Simulation summary

When fcc copper (at 1.5 GPa) is calculated with WC, the calculated band gap is 0.0 eV. In experiments on Cu (Fm-3m) at ambient pressure, the band gap is 0 eV (a metal, no gap).